Calculated properties

## IrPTe (Pbca), temperature: 300
Boltzmann equation in PET-MAD, on a structure that the potential relaxed and DFT didn't results
mean lattice thermal conductivity at 300 K by the Boltzmann equation in a learned potential: 27.39 W/(m K)
lattice thermal conductivity in its best direction at 300 K by the Boltzmann equation in a learned potential: 31.93 W/(m K)
lattice thermal conductivity in its worst direction at 300 K by the Boltzmann equation in a learned potential: 19.92 W/(m K)
ratio of the best direction's lattice thermal conductivity to the worst's at 300 K by the Boltzmann equation in a learned potential: 1.60
mean lattice thermal conductivity with one isotope of each element at 300 K by the Boltzmann equation in a learned potential: 29.40 W/(m K)
mean width of the phonons, as a share of their frequency, at 300 K by the Boltzmann equation in a learned potential: 0.20 %

## EuTa2WS6 (Amm2), temperature: 300
Boltzmann equation in PET-OMat, on a structure that the potential relaxed and DFT didn't results
mean lattice thermal conductivity at 300 K by the Boltzmann equation in a learned potential: 7.86 W/(m K)
lattice thermal conductivity in its best direction at 300 K by the Boltzmann equation in a learned potential: 11.46 W/(m K)
lattice thermal conductivity in its worst direction at 300 K by the Boltzmann equation in a learned potential: 1.99 W/(m K)
ratio of the best direction's lattice thermal conductivity to the worst's at 300 K by the Boltzmann equation in a learned potential: 5.75
mean lattice thermal conductivity with one isotope of each element at 300 K by the Boltzmann equation in a learned potential: 8.08 W/(m K)
mean width of the phonons, as a share of their frequency, at 300 K by the Boltzmann equation in a learned potential: 0.42 %

## CaLa2Ga4As4O2 (P-3m1), temperature: 300
Boltzmann equation in PET-MAD, on a structure that the potential relaxed and DFT didn't results
mean lattice thermal conductivity at 300 K by the Boltzmann equation in a learned potential: 6.79 W/(m K)
lattice thermal conductivity in its best direction at 300 K by the Boltzmann equation in a learned potential: 7.92 W/(m K)
lattice thermal conductivity in its worst direction at 300 K by the Boltzmann equation in a learned potential: 4.54 W/(m K)
ratio of the best direction's lattice thermal conductivity to the worst's at 300 K by the Boltzmann equation in a learned potential: 1.74
mean lattice thermal conductivity with one isotope of each element at 300 K by the Boltzmann equation in a learned potential: 6.85 W/(m K)
mean width of the phonons, as a share of their frequency, at 300 K by the Boltzmann equation in a learned potential: 1.32 %

## MgSnVO3F3 (Pmn21), temperature: 300
Boltzmann equation in PET-OMat, on a structure that the potential relaxed and DFT didn't results
mean lattice thermal conductivity at 300 K by the Boltzmann equation in a learned potential: 8.51 W/(m K)
lattice thermal conductivity in its best direction at 300 K by the Boltzmann equation in a learned potential: 13.34 W/(m K)
lattice thermal conductivity in its worst direction at 300 K by the Boltzmann equation in a learned potential: 4.49 W/(m K)
ratio of the best direction's lattice thermal conductivity to the worst's at 300 K by the Boltzmann equation in a learned potential: 2.97
mean lattice thermal conductivity with one isotope of each element at 300 K by the Boltzmann equation in a learned potential: 8.60 W/(m K)
mean width of the phonons, as a share of their frequency, at 300 K by the Boltzmann equation in a learned potential: 1.62 %

## barium telluride (Fm-3m), temperature: 300, grain: 50
Boltzmann equation in PET-MAD, on a structure that the potential relaxed and DFT didn't results
mean lattice thermal conductivity at 300 K by the Boltzmann equation in a learned potential: 7.84 W/(m K)
lattice thermal conductivity in its best direction at 300 K by the Boltzmann equation in a learned potential: 7.84 W/(m K)
lattice thermal conductivity in its worst direction at 300 K by the Boltzmann equation in a learned potential: 7.84 W/(m K)
ratio of the best direction's lattice thermal conductivity to the worst's at 300 K by the Boltzmann equation in a learned potential: 1.00
mean lattice thermal conductivity with one isotope of each element at 300 K by the Boltzmann equation in a learned potential: 8.00 W/(m K)
mean width of the phonons, as a share of their frequency, at 300 K by the Boltzmann equation in a learned potential: 1.11 %

## K2CuO2 (Immm), temperature: 300
Boltzmann equation in PET-MAD, on a structure that the potential relaxed and DFT didn't results
mean lattice thermal conductivity at 300 K by the Boltzmann equation in a learned potential: 3.53 W/(m K)
lattice thermal conductivity in its best direction at 300 K by the Boltzmann equation in a learned potential: 6.42 W/(m K)
lattice thermal conductivity in its worst direction at 300 K by the Boltzmann equation in a learned potential: 1.49 W/(m K)
ratio of the best direction's lattice thermal conductivity to the worst's at 300 K by the Boltzmann equation in a learned potential: 4.32
mean lattice thermal conductivity with one isotope of each element at 300 K by the Boltzmann equation in a learned potential: 3.54 W/(m K)
mean width of the phonons, as a share of their frequency, at 300 K by the Boltzmann equation in a learned potential: 5.56 %

## zinc germanium nitride (P-4m2), temperature: 300
Boltzmann equation in PET-MAD, on a structure that the potential relaxed and DFT didn't results
mean lattice thermal conductivity at 300 K by the Boltzmann equation in a learned potential: 71.84 W/(m K)
lattice thermal conductivity in its best direction at 300 K by the Boltzmann equation in a learned potential: 75.82 W/(m K)
lattice thermal conductivity in its worst direction at 300 K by the Boltzmann equation in a learned potential: 63.90 W/(m K)
ratio of the best direction's lattice thermal conductivity to the worst's at 300 K by the Boltzmann equation in a learned potential: 1.19
mean lattice thermal conductivity with one isotope of each element at 300 K by the Boltzmann equation in a learned potential: 85.65 W/(m K)
mean width of the phonons, as a share of their frequency, at 300 K by the Boltzmann equation in a learned potential: 0.45 %

## Mg3NiO4 (Pm-3m), temperature: 300
Boltzmann equation in PET-OMat, on a structure that the potential relaxed and DFT didn't results
remark: without scattering by spins
mean lattice thermal conductivity at 300 K by the Boltzmann equation in a learned potential: 26.80 W/(m K)
lattice thermal conductivity in its best direction at 300 K by the Boltzmann equation in a learned potential: 26.80 W/(m K)
lattice thermal conductivity in its worst direction at 300 K by the Boltzmann equation in a learned potential: 26.80 W/(m K)
ratio of the best direction's lattice thermal conductivity to the worst's at 300 K by the Boltzmann equation in a learned potential: 1.00
mean lattice thermal conductivity with one isotope of each element at 300 K by the Boltzmann equation in a learned potential: 28.01 W/(m K)
lattice thermal conductivity along a at 300 K by the Boltzmann equation in a learned potential: 26.80 W/(m K)

## YAlTeO6 (P312), temperature: 300
Boltzmann equation in PET-MAD, on a structure that the potential relaxed and DFT didn't results
mean lattice thermal conductivity at 300 K by the Boltzmann equation in a learned potential: 13.18 W/(m K)
lattice thermal conductivity in its best direction at 300 K by the Boltzmann equation in a learned potential: 14.17 W/(m K)
lattice thermal conductivity in its worst direction at 300 K by the Boltzmann equation in a learned potential: 11.18 W/(m K)
ratio of the best direction's lattice thermal conductivity to the worst's at 300 K by the Boltzmann equation in a learned potential: 1.27
mean lattice thermal conductivity with one isotope of each element at 300 K by the Boltzmann equation in a learned potential: 13.33 W/(m K)
mean width of the phonons, as a share of their frequency, at 300 K by the Boltzmann equation in a learned potential: 0.87 %

## Ru3PtSb10Te2 (P1), temperature: 300, grain: 50
Boltzmann equation in PET-MAD, on a structure that the potential relaxed and DFT didn't results
mean lattice thermal conductivity at 300 K by the Boltzmann equation in a learned potential: 8.96 W/(m K)
lattice thermal conductivity in its best direction at 300 K by the Boltzmann equation in a learned potential: 9.42 W/(m K)
lattice thermal conductivity in its worst direction at 300 K by the Boltzmann equation in a learned potential: 8.66 W/(m K)
ratio of the best direction's lattice thermal conductivity to the worst's at 300 K by the Boltzmann equation in a learned potential: 1.09
mean lattice thermal conductivity with one isotope of each element at 300 K by the Boltzmann equation in a learned potential: 9.07 W/(m K)
mean width of the phonons, as a share of their frequency, at 300 K by the Boltzmann equation in a learned potential: 0.43 %

## gallium monoxide (P42/m), temperature: 300
Boltzmann equation in PET-MAD, on a structure that the potential relaxed and DFT didn't results
mean lattice thermal conductivity at 300 K by the Boltzmann equation in a learned potential: 20.86 W/(m K)
lattice thermal conductivity in its best direction at 300 K by the Boltzmann equation in a learned potential: 36.48 W/(m K)
lattice thermal conductivity in its worst direction at 300 K by the Boltzmann equation in a learned potential: 13.05 W/(m K)
ratio of the best direction's lattice thermal conductivity to the worst's at 300 K by the Boltzmann equation in a learned potential: 2.79
mean lattice thermal conductivity with one isotope of each element at 300 K by the Boltzmann equation in a learned potential: 21.28 W/(m K)
mean width of the phonons, as a share of their frequency, at 300 K by the Boltzmann equation in a learned potential: 0.80 %

## PbLaY3Ge3O13 (P-3), temperature: 300
Boltzmann equation in PET-MAD, on a structure that the potential relaxed and DFT didn't results
mean lattice thermal conductivity at 300 K by the Boltzmann equation in a learned potential: 1.13 W/(m K)
lattice thermal conductivity in its best direction at 300 K by the Boltzmann equation in a learned potential: 1.52 W/(m K)
lattice thermal conductivity in its worst direction at 300 K by the Boltzmann equation in a learned potential: 0.94 W/(m K)
ratio of the best direction's lattice thermal conductivity to the worst's at 300 K by the Boltzmann equation in a learned potential: 1.61
mean lattice thermal conductivity with one isotope of each element at 300 K by the Boltzmann equation in a learned potential: 1.13 W/(m K)
mean width of the phonons, as a share of their frequency, at 300 K by the Boltzmann equation in a learned potential: 4.08 %

## Na2MgSi (P63/mmc), temperature: 300
Boltzmann equation in PET-MAD, on a structure that the potential relaxed and DFT didn't results
mean lattice thermal conductivity at 300 K by the Boltzmann equation in a learned potential: 3.85 W/(m K)
lattice thermal conductivity in its best direction at 300 K by the Boltzmann equation in a learned potential: 4.21 W/(m K)
lattice thermal conductivity in its worst direction at 300 K by the Boltzmann equation in a learned potential: 3.14 W/(m K)
ratio of the best direction's lattice thermal conductivity to the worst's at 300 K by the Boltzmann equation in a learned potential: 1.34
mean lattice thermal conductivity with one isotope of each element at 300 K by the Boltzmann equation in a learned potential: 3.89 W/(m K)
mean width of the phonons, as a share of their frequency, at 300 K by the Boltzmann equation in a learned potential: 2.18 %

## LiCoO2 (Fd-3m), temperature: 300
Boltzmann equation in PET-MAD, on a structure that the potential relaxed and DFT didn't results
mean lattice thermal conductivity at 300 K by the Boltzmann equation in a learned potential: 14.51 W/(m K)
lattice thermal conductivity in its best direction at 300 K by the Boltzmann equation in a learned potential: 14.51 W/(m K)
lattice thermal conductivity in its worst direction at 300 K by the Boltzmann equation in a learned potential: 14.51 W/(m K)
ratio of the best direction's lattice thermal conductivity to the worst's at 300 K by the Boltzmann equation in a learned potential: 1.00
mean lattice thermal conductivity with one isotope of each element at 300 K by the Boltzmann equation in a learned potential: 14.62 W/(m K)
mean width of the phonons, as a share of their frequency, at 300 K by the Boltzmann equation in a learned potential: 1.60 %
measured: LiCoO2 (R-3m): thermal conductivity = 4 W/(m K) (polycrystal, 280 K, steady-state)

## KInBi3P (Pnma), temperature: 300
Boltzmann equation in PET-MAD, on a structure that the potential relaxed and DFT didn't results
mean lattice thermal conductivity at 300 K by the Boltzmann equation in a learned potential: 1.09 W/(m K)
lattice thermal conductivity in its best direction at 300 K by the Boltzmann equation in a learned potential: 2.12 W/(m K)
lattice thermal conductivity in its worst direction at 300 K by the Boltzmann equation in a learned potential: 0.55 W/(m K)
ratio of the best direction's lattice thermal conductivity to the worst's at 300 K by the Boltzmann equation in a learned potential: 3.84
mean lattice thermal conductivity with one isotope of each element at 300 K by the Boltzmann equation in a learned potential: 1.10 W/(m K)
mean width of the phonons, as a share of their frequency, at 300 K by the Boltzmann equation in a learned potential: 1.81 %

## ordered Cs0.5Li0.5VSi2O6 (C2/m), temperature: 300
Boltzmann equation in PET-OMat, on a structure that the potential relaxed and DFT didn't results
remark: without scattering by spins
mean lattice thermal conductivity at 300 K by the Boltzmann equation in a learned potential: 7.85 W/(m K)
lattice thermal conductivity in its best direction at 300 K by the Boltzmann equation in a learned potential: 11.42 W/(m K)
lattice thermal conductivity in its worst direction at 300 K by the Boltzmann equation in a learned potential: 0.94 W/(m K)
ratio of the best direction's lattice thermal conductivity to the worst's at 300 K by the Boltzmann equation in a learned potential: 12.16
mean lattice thermal conductivity with one isotope of each element at 300 K by the Boltzmann equation in a learned potential: 7.90 W/(m K)
lattice thermal conductivity along a at 300 K by the Boltzmann equation in a learned potential: 11.42 W/(m K)

## inverse spinel nickel aluminate (Imma), temperature: 300
Boltzmann equation in PET-OMat, on a structure that the potential relaxed and DFT didn't results
remark: without scattering by spins
mean lattice thermal conductivity at 300 K by the Boltzmann equation in a learned potential: 31.58 W/(m K)
lattice thermal conductivity in its best direction at 300 K by the Boltzmann equation in a learned potential: 32.10 W/(m K)
lattice thermal conductivity in its worst direction at 300 K by the Boltzmann equation in a learned potential: 30.97 W/(m K)
ratio of the best direction's lattice thermal conductivity to the worst's at 300 K by the Boltzmann equation in a learned potential: 1.04
mean lattice thermal conductivity with one isotope of each element at 300 K by the Boltzmann equation in a learned potential: 32.35 W/(m K)
lattice thermal conductivity along a at 300 K by the Boltzmann equation in a learned potential: 30.97 W/(m K)

## Mg18Se5S13 (R3m), temperature: 300
Boltzmann equation in PET-MAD, on a structure that the potential relaxed and DFT didn't results
mean lattice thermal conductivity at 300 K by the Boltzmann equation in a learned potential: 9.23 W/(m K)
lattice thermal conductivity in its best direction at 300 K by the Boltzmann equation in a learned potential: 9.71 W/(m K)
lattice thermal conductivity in its worst direction at 300 K by the Boltzmann equation in a learned potential: 8.99 W/(m K)
ratio of the best direction's lattice thermal conductivity to the worst's at 300 K by the Boltzmann equation in a learned potential: 1.08
mean lattice thermal conductivity with one isotope of each element at 300 K by the Boltzmann equation in a learned potential: 9.55 W/(m K)
mean width of the phonons, as a share of their frequency, at 300 K by the Boltzmann equation in a learned potential: 0.70 %

## ordered Mg2.5Zn0.5SbAs (P3m1), temperature: 300
Boltzmann equation in PET-MAD, on a structure that the potential relaxed and DFT didn't results
mean lattice thermal conductivity at 300 K by the Boltzmann equation in a learned potential: 0.88 W/(m K)
lattice thermal conductivity in its best direction at 300 K by the Boltzmann equation in a learned potential: 0.90 W/(m K)
lattice thermal conductivity in its worst direction at 300 K by the Boltzmann equation in a learned potential: 0.83 W/(m K)
ratio of the best direction's lattice thermal conductivity to the worst's at 300 K by the Boltzmann equation in a learned potential: 1.08
mean lattice thermal conductivity with one isotope of each element at 300 K by the Boltzmann equation in a learned potential: 0.89 W/(m K)
mean width of the phonons, as a share of their frequency, at 300 K by the Boltzmann equation in a learned potential: 6.15 %

## Be3PoTe2 (Imm2), temperature: 300
Boltzmann equation in PET-MAD, on a structure that the potential relaxed and DFT didn't results
mean lattice thermal conductivity at 300 K by the Boltzmann equation in a learned potential: 34.55 W/(m K)
lattice thermal conductivity in its best direction at 300 K by the Boltzmann equation in a learned potential: 40.90 W/(m K)
lattice thermal conductivity in its worst direction at 300 K by the Boltzmann equation in a learned potential: 30.93 W/(m K)
ratio of the best direction's lattice thermal conductivity to the worst's at 300 K by the Boltzmann equation in a learned potential: 1.32
mean lattice thermal conductivity with one isotope of each element at 300 K by the Boltzmann equation in a learned potential: 42.24 W/(m K)
mean width of the phonons, as a share of their frequency, at 300 K by the Boltzmann equation in a learned potential: 0.40 %

## Cu13Mg6Co4Sb3O26 (R3), temperature: 300, grain: 50
Boltzmann equation in PET-MAD, on a structure that the potential relaxed and DFT didn't results
mean lattice thermal conductivity at 300 K by the Boltzmann equation in a learned potential: 11.35 W/(m K)
lattice thermal conductivity in its best direction at 300 K by the Boltzmann equation in a learned potential: 15.19 W/(m K)
lattice thermal conductivity in its worst direction at 300 K by the Boltzmann equation in a learned potential: 9.43 W/(m K)
ratio of the best direction's lattice thermal conductivity to the worst's at 300 K by the Boltzmann equation in a learned potential: 1.61
mean lattice thermal conductivity with one isotope of each element at 300 K by the Boltzmann equation in a learned potential: 11.61 W/(m K)
mean width of the phonons, as a share of their frequency, at 300 K by the Boltzmann equation in a learned potential: 1.16 %

## CaPtRh2O6 (C2/m), temperature: 300
Boltzmann equation in PET-MAD, on a structure that the potential relaxed and DFT didn't results
mean lattice thermal conductivity at 300 K by the Boltzmann equation in a learned potential: 21.31 W/(m K)
lattice thermal conductivity in its best direction at 300 K by the Boltzmann equation in a learned potential: 34.30 W/(m K)
lattice thermal conductivity in its worst direction at 300 K by the Boltzmann equation in a learned potential: 4.19 W/(m K)
ratio of the best direction's lattice thermal conductivity to the worst's at 300 K by the Boltzmann equation in a learned potential: 8.18
mean lattice thermal conductivity with one isotope of each element at 300 K by the Boltzmann equation in a learned potential: 21.52 W/(m K)
mean width of the phonons, as a share of their frequency, at 300 K by the Boltzmann equation in a learned potential: 0.60 %

## Na3Au5S4 (R-3m), temperature: 300
Boltzmann equation in PET-MAD, on a structure that the potential relaxed and DFT didn't results
mean lattice thermal conductivity at 300 K by the Boltzmann equation in a learned potential: 0.96 W/(m K)
lattice thermal conductivity in its best direction at 300 K by the Boltzmann equation in a learned potential: 1.45 W/(m K)
lattice thermal conductivity in its worst direction at 300 K by the Boltzmann equation in a learned potential: 0.71 W/(m K)
ratio of the best direction's lattice thermal conductivity to the worst's at 300 K by the Boltzmann equation in a learned potential: 2.06
mean lattice thermal conductivity with one isotope of each element at 300 K by the Boltzmann equation in a learned potential: 0.96 W/(m K)
mean width of the phonons, as a share of their frequency, at 300 K by the Boltzmann equation in a learned potential: 4.30 %

## KGe2VO6 (Cmc21), temperature: 300
Boltzmann equation in PET-OMat, on a structure that the potential relaxed and DFT didn't results
mean lattice thermal conductivity at 300 K by the Boltzmann equation in a learned potential: 4.90 W/(m K)
lattice thermal conductivity in its best direction at 300 K by the Boltzmann equation in a learned potential: 7.55 W/(m K)
lattice thermal conductivity in its worst direction at 300 K by the Boltzmann equation in a learned potential: 0.57 W/(m K)
ratio of the best direction's lattice thermal conductivity to the worst's at 300 K by the Boltzmann equation in a learned potential: 13.21
mean lattice thermal conductivity with one isotope of each element at 300 K by the Boltzmann equation in a learned potential: 4.96 W/(m K)
mean width of the phonons, as a share of their frequency, at 300 K by the Boltzmann equation in a learned potential: 2.63 %

## Be4SiAs2Se3 (I-4m2), temperature: 300
Boltzmann equation in PET-MAD, on a structure that the potential relaxed and DFT didn't results
mean lattice thermal conductivity at 300 K by the Boltzmann equation in a learned potential: 73.08 W/(m K)
lattice thermal conductivity in its best direction at 300 K by the Boltzmann equation in a learned potential: 84.00 W/(m K)
lattice thermal conductivity in its worst direction at 300 K by the Boltzmann equation in a learned potential: 51.24 W/(m K)
ratio of the best direction's lattice thermal conductivity to the worst's at 300 K by the Boltzmann equation in a learned potential: 1.64
mean lattice thermal conductivity with one isotope of each element at 300 K by the Boltzmann equation in a learned potential: 110.99 W/(m K)
mean width of the phonons, as a share of their frequency, at 300 K by the Boltzmann equation in a learned potential: 0.24 %

## SmBiAl2O6 (Pmn21), temperature: 300
Boltzmann equation in PET-OMat, on a structure that the potential relaxed and DFT didn't results
mean lattice thermal conductivity at 300 K by the Boltzmann equation in a learned potential: 3.04 W/(m K)
lattice thermal conductivity in its best direction at 300 K by the Boltzmann equation in a learned potential: 3.51 W/(m K)
lattice thermal conductivity in its worst direction at 300 K by the Boltzmann equation in a learned potential: 2.47 W/(m K)
ratio of the best direction's lattice thermal conductivity to the worst's at 300 K by the Boltzmann equation in a learned potential: 1.43
mean lattice thermal conductivity with one isotope of each element at 300 K by the Boltzmann equation in a learned potential: 3.05 W/(m K)
mean width of the phonons, as a share of their frequency, at 300 K by the Boltzmann equation in a learned potential: 3.11 %

## LiInSi (F-43m), temperature: 300
Boltzmann equation in PET-MAD, on a structure that the potential relaxed and DFT didn't results
mean lattice thermal conductivity at 300 K by the Boltzmann equation in a learned potential: 10.60 W/(m K)
lattice thermal conductivity in its best direction at 300 K by the Boltzmann equation in a learned potential: 10.60 W/(m K)
lattice thermal conductivity in its worst direction at 300 K by the Boltzmann equation in a learned potential: 10.60 W/(m K)
ratio of the best direction's lattice thermal conductivity to the worst's at 300 K by the Boltzmann equation in a learned potential: 1.00
mean lattice thermal conductivity with one isotope of each element at 300 K by the Boltzmann equation in a learned potential: 10.68 W/(m K)
mean width of the phonons, as a share of their frequency, at 300 K by the Boltzmann equation in a learned potential: 1.67 %

## NaAg3Ni2O6 (C2/m), temperature: 300
Boltzmann equation in PET-MAD, on a structure that the potential relaxed and DFT didn't results
mean lattice thermal conductivity at 300 K by the Boltzmann equation in a learned potential: 13.18 W/(m K)
lattice thermal conductivity in its best direction at 300 K by the Boltzmann equation in a learned potential: 18.73 W/(m K)
lattice thermal conductivity in its worst direction at 300 K by the Boltzmann equation in a learned potential: 10.14 W/(m K)
ratio of the best direction's lattice thermal conductivity to the worst's at 300 K by the Boltzmann equation in a learned potential: 1.85
mean lattice thermal conductivity with one isotope of each element at 300 K by the Boltzmann equation in a learned potential: 13.38 W/(m K)
mean width of the phonons, as a share of their frequency, at 300 K by the Boltzmann equation in a learned potential: 1.21 %

## Ba2Sr2AlAsO8 (Pc), temperature: 300
Boltzmann equation in PET-MAD, on a structure that the potential relaxed and DFT didn't results
mean lattice thermal conductivity at 300 K by the Boltzmann equation in a learned potential: 0.86 W/(m K)
lattice thermal conductivity in its best direction at 300 K by the Boltzmann equation in a learned potential: 0.92 W/(m K)
lattice thermal conductivity in its worst direction at 300 K by the Boltzmann equation in a learned potential: 0.76 W/(m K)
ratio of the best direction's lattice thermal conductivity to the worst's at 300 K by the Boltzmann equation in a learned potential: 1.22
mean lattice thermal conductivity with one isotope of each element at 300 K by the Boltzmann equation in a learned potential: 0.86 W/(m K)
mean width of the phonons, as a share of their frequency, at 300 K by the Boltzmann equation in a learned potential: 5.25 %

## NaVO2 (R-3m), temperature: 300
Boltzmann equation in PET-OMat, on a structure that the potential relaxed and DFT didn't results
mean lattice thermal conductivity at 300 K by the Boltzmann equation in a learned potential: 9.83 W/(m K)
lattice thermal conductivity in its best direction at 300 K by the Boltzmann equation in a learned potential: 11.79 W/(m K)
lattice thermal conductivity in its worst direction at 300 K by the Boltzmann equation in a learned potential: 5.89 W/(m K)
ratio of the best direction's lattice thermal conductivity to the worst's at 300 K by the Boltzmann equation in a learned potential: 2.00
mean lattice thermal conductivity with one isotope of each element at 300 K by the Boltzmann equation in a learned potential: 9.83 W/(m K)
mean width of the phonons, as a share of their frequency, at 300 K by the Boltzmann equation in a learned potential: 2.39 %

## Ru2NbIn (Fm-3m), temperature: 300
Boltzmann equation in PET-MAD, on a structure that the potential relaxed and DFT didn't results
mean lattice thermal conductivity at 300 K by the Boltzmann equation in a learned potential: 18.75 W/(m K)
lattice thermal conductivity in its best direction at 300 K by the Boltzmann equation in a learned potential: 18.75 W/(m K)
lattice thermal conductivity in its worst direction at 300 K by the Boltzmann equation in a learned potential: 18.75 W/(m K)
ratio of the best direction's lattice thermal conductivity to the worst's at 300 K by the Boltzmann equation in a learned potential: 1.00
mean lattice thermal conductivity with one isotope of each element at 300 K by the Boltzmann equation in a learned potential: 21.09 W/(m K)
mean width of the phonons, as a share of their frequency, at 300 K by the Boltzmann equation in a learned potential: 0.37 %

## Mg4NiO5 (Immm), temperature: 300
Boltzmann equation in PET-OMat, on a structure that the potential relaxed and DFT didn't results
mean lattice thermal conductivity at 300 K by the Boltzmann equation in a learned potential: 23.76 W/(m K)
lattice thermal conductivity in its best direction at 300 K by the Boltzmann equation in a learned potential: 29.43 W/(m K)
lattice thermal conductivity in its worst direction at 300 K by the Boltzmann equation in a learned potential: 20.06 W/(m K)
ratio of the best direction's lattice thermal conductivity to the worst's at 300 K by the Boltzmann equation in a learned potential: 1.47
mean lattice thermal conductivity with one isotope of each element at 300 K by the Boltzmann equation in a learned potential: 25.05 W/(m K)
mean width of the phonons, as a share of their frequency, at 300 K by the Boltzmann equation in a learned potential: 1.09 %